Within rigid-ion Morse (force field), CaSc2O4 in Pnma (+4.5% uniaxial strain along [010]) is found to have a volume per atom of 12.1 Å^3/atom. As measured, unstrained CaSc2O4 (Pnma) has a volume of 11.80 Å³/atom (diffraction).